Crystal & Space group & System & Theory & Remark & Cell volume per atom [A^3/atom] & experiment \\
\hline
corundum-type V2O3 & - & - & DFT (PBEsol) & doubtful & 9 & volume 9.88 Å³/atom (diffraction) \\
beta-Nb2C & P-31m & P = 9 GPa & r2SCAN meta-GGA & - & 14 & - \\